First-principles data

Compound  Symmetry  System  Theory  Remark  Result  experiment
Li2BaSnO4  I-42m  -  r2SCAN meta-GGA  -  volume 14.0 Å³/atom  -
Co4SbAs3S4  P1  -  r2SCAN meta-GGA  -  volume 14.9 Å³/atom  -
RbBeP  P-6m2  -  HSE06 hybrid DFT  -  bulk modulus 46 GPa  -
AgAlSeTe  Cc  -  DFT (PBEsol)  -  formation energy -0.42 eV/atom  -
MgTiZr2C  P4/mmm  -  PET-OMAD-S (machine-learned potential)  -  bulk modulus 118 GPa  -
Ba3HfZr2O9  P-3m1  applied [0001]–[11-20] shear of +1.12%  r2SCAN meta-GGA  without LO-TO splitting  highest zone-center phonon 788 cm-1  -
ordered CuIn0.5Ga0.5SeTe  C2  +3% biaxial strain parallel to (001)  r²SCAN+rVV10  doubtful: the gap is so narrow that the bands may be crossed or inverted  computed band gap 0.14 eV  -
CdO  P63mc  -  MACE-MPA-0 (machine-learned potential)  without LO-TO splitting  highest zone-center phonon 439 cm-1  CdO (rocksalt, Fm-3m): highest zone-centre phonon 262 cm⁻¹ (infrared measurements)
MgTiO3  Cmc21  -  SCAN+rVV10  -  hole mass (harmonic mean over directions) 1.607 m_e  -
TiIr4Al5  P4/mmm  -  HSE06 hybrid DFT  -  density of states within about 0.2 eV of the Fermi level 0.200 states/eV per atom  -
Rb2MgZnSTe2  Cm  -  r2SCAN meta-GGA  -  volume 32.8 Å³/atom  -
Co10SiGe  Imm2  -  MACE-MPA-0 (machine-learned potential)  -  shear modulus (Hill average) 73.25 GPa; Young's modulus (Hill average) 195.4 GPa; highest zone-centre vibration of the computed cell 280.9 cm⁻¹; energy of mixing from Co5Si and Co5Ge in the P-62m structure 0.921 meV/atom; Poisson's ratio (Hill average) 0.334; longitudinal speed of sound in a polycrystal 5.808 km/s  -